Q: What does PET-MAD-S 1.6+D3(BJ) (machine-learned potential) give for Cd3SeTe2 (I-4m2)?
A: The volume is 32.4 Å^3/atom.

Task: estimate the DFT (LDA) result for hexagonal Hf₂NZn (P6₃/mmc, No. 194) (P = 3 GPa).
Answer: volume 14.6 Å^3/atom

In the lab, CuSn (P63/mmc) shows a volume of 19.33 Å³/atom (diffraction).
Task: estimate the DFT (PBEsol) result for hexagonal CuSn (P6/mmm, No. 191).
Answer: volume 18.8 Å^3/atom

Task: estimate the DFT (PBEsol) result for tetragonal CuPt₂W (P4/mmm, No. 123) (-1.5% isotropic strain within the (100) plane).
Answer: volume 13.9 Å^3/atom